monoclinic Y₂O₃ (C2/m, #12), +0.75% uniaxial strain along [100]; DFT-r2SCAN; volume 13.8 Å³/atom; vs observed: unstrained Y2O3 (Ia-3): volume 14.91 Å³/atom (diffraction)